DFT results

HSE06+D3 predicts that dichlorine tetroxide (P2$_1$2$_1$2$_1$) has a calculated energy gap of 5.3 eV.
r2SCAN predicts that Au$_3$Mg (Pm$\bar{3}$m) has a calculated energy gap of 0.0 eV.
PBE predicts that distrontium germanide (Fm$\bar{3}$m) has a calculated energy gap of 0.3 eV.
HSE06 gives Sb2O3 (P42/nmc) a calculated energy gap of 2.9 eV. As measured, Sb2O3 (phase not stated) has a band gap of 4.2 eV.
r2SCAN+rVV10 gives HScTe (P$\bar{6}$m2) a calculated energy gap of 0.8 eV.
r2SCAN gives Sb$_2$TcZr$_6$ (P$\bar{6}$2m) a calculated energy gap of 0.0 eV.
HSE06 gives RbS$_3$Ta (P6$_3$mc) a calculated energy gap of 1.0 eV.
HSE06 predicts that RbZn4As3 (P-6m2) has a calculated energy gap of 0.3 eV. Experiment gives RbZn4As3 (P4/mmm) a band gap of 0.58 eV (polycrystal, Arrhenius fit of intrinsic resistivity above 595 K).